Computed values

silicon dicarbide (space group P-3m1, trigonal) | Tersoff (force field) (remark: without LO-TO splitting) | highest phonon wavenumber at q = 0 (without LO–TO splitting): 2277 cm^-1
GaAl2InO6 (space group R3), +1.5% shear strain between [1-100] and [0001] | r2SCAN (remark: doubtful) | direction-averaged hole mass mh (harmonic mean): 1.823 m0
NbWMo2S8 (space group P-6m2, hexagonal), pressurized to 1.5 GPa | PBE+D3(BJ) | a-axis lattice constant: 3.172 angstrom | lattice parameter c: 23.59 angstrom | crystal density: 5.856 g cm⁻³ | avg. NN distance rNN: 2.412 angstrom | smallest first-neighbour distance of tungsten: 2.409 angstrom | longest W–X distance (X = first-shell neighbor): 2.409 angstrom
PdNiSi (space group P-62m), +4.5% uniaxial strain along [0001], other dimensions held | PBEsol | avg. NN distance rNN: 2.367 angstrom | smallest first-neighbour distance of palladium: 2.448 angstrom | longest Pd–X distance (X = first-shell neighbor): 2.798 angstrom
Co3NiSi4 (space group R3, rhombohedral), (0001) plane strained biaxially by -0.75% | CHGNet 0.3.0 (machine-learned potential) | cell volume per atom: 10.9 Å3/atom
TaZrCN (space group P3m1, trigonal), +2.4% [1-100] uniaxial strain | r2SCAN+D3(BJ)-ATM | cell volume per atom: 12.0 Å3/atom
ruthenium (space group Fm-3m, cubic) | SevenNet-0 (machine-learned potential) | cell volume per atom: 13.9 Å3/atom [observed: Ru (P63/mmc): volume = 13.55 Å³/atom (diffraction)]
SrSi6N8 (space group Imm2, orthorhombic) | PBE0@PBE | calculated energy band gap: 5.18 eV [observed: band gap = 3.6 eV (powder, diffuse reflectance edge)]
CsCr2O6 (space group Fd-3m, cubic), at the lattice parameters of CsMo2O6 | optB86b-vdW | calculated energy band gap: 0.00 eV
NaTi2CAs (space group P4mm, tetragonal), -1.2% [100] uniaxial strain | MACE-MPA-0 (machine-learned potential) | cell volume per atom: 19.8 Å3/atom
RuNbO4 (space group Cmmm) | PET-OMat-S (machine-learned potential) (remark: without LO-TO splitting) | highest phonon wavenumber at q = 0 (without LO–TO splitting): 643 cm^-1
Sr2PbO4 (space group I4/mmm), at 4 GPa | PBE (remark: doubtful) | crystal density: 6.585 g cm⁻³
SbO (space group Pm-3m) | r2SCAN+rVV10 | cell volume per atom: 16.4 Å3/atom
RuSi2 (space group Fm-3m) | r2SCAN+rVV10 (remark: without LO-TO splitting) | highest phonon wavenumber at q = 0 (without LO–TO splitting): 272 cm^-1
CaLaFeTiO6 (space group F-43m, cubic) | r2SCAN | formation energy from the elements: -3.08 eV atom⁻¹
GeSi5N8 (space group Pm), -2.25% uniaxial strain along [001] | PBE | a-axis lattice constant: 7.730 angstrom | lattice parameter b: 2.964 angstrom | lattice parameter c: 7.567 angstrom | crystal density: 3.559 g cm⁻³ | avg. NN distance rNN: 1.742 angstrom | smallest first-neighbour distance of germanium: 1.804 angstrom
ZrTiSe4 (space group P2/m), -0.75% biaxial strain in the (100) plane | r2SCAN+D3(BJ) | cell volume per atom: 23.4 Å3/atom [observed: unstrained ZrTiSe4 (P2/m): volume = 23.13 Å³/atom (diffraction)]
kyanite (Al2SiO5) | PBE | cell volume per atom: 9.5 Å3/atom [observed: volume = 9.13 Å³/atom (diffraction)]
Ga5AlSb6 (space group P3m1, trigonal) | r2SCAN | cell volume per atom: 29.0 Å3/atom
C, sheet, +1.5% uniaxial strain in its plane, at right angles to a shortest lattice vector | PBEsol (remark: doubtful) | work function Φ: 4.37 eV
Cs2SnPbCl6 (space group P4/mmm, tetragonal), (001) plane strained biaxially by +2% | PBE | electron effective mass: 0.25 m0
half-Heusler ZrCoBi, -0.5% [001] uniaxial strain | PBE (remark: without LO-TO splitting) | highest phonon wavenumber at q = 0 (without LO–TO splitting): 209 cm^-1
L12 TiZn3 | LDA | cell volume per atom: 13.5 Å3/atom [observed: volume = 15.20 Å³/atom (diffraction)]
GeSi3C4 (space group P3m1), -0.75% biaxial strain in the (0001) plane | GFN1-xTB (tight binding) | cell volume per atom: 11.4 Å3/atom
orthorhombic lanthanum tantalate, +4.5% shear, axes [100] and [010] | PBEsol (remark: doubtful: two programs disagree under PBEsol) | direction-averaged hole mass mh (harmonic mean): 2.792 m0
MoNbS4 (space group P-6m2, hexagonal) | LDA | cell volume per atom: 17.5 Å3/atom
AlBN2 (space group P3m1, trigonal), +1.5% shear, axes [1-100] and [11-20] | PBE | lowest optical phonon frequency at Γ (imaginary shown as negative): 303.2 cm^-1
Sn2LaNbO6 (space group Fm-3m, cubic) | HSE06@PBE | calculated energy band gap: 2.40 eV
indium nitride | PET-MAD-S 1.6 (machine-learned potential) | lowest optical phonon frequency at Γ (imaginary shown as negative): 87.03 cm^-1
VSnSe4 (space group P-3m1, trigonal), +2% [11-20] uniaxial strain | PBEsol | total magnetic moment per atom: 0.19 μB/atom
MnP-type tungsten phosphide (space group Pnma, orthorhombic), +1% [100] uniaxial strain | PBE | density of states within about 0.2 eV of the Fermi energy: 0.429 states/eV per atom | energy relative to the unstrained structure: 1.056 meV per atom | uniaxial stress σ (positive in tension): 2.222 GPa
SiGe (space group R-3m, rhombohedral), +1% [0001] uniaxial strain | r2SCAN | electron effective mass: 0.22 m0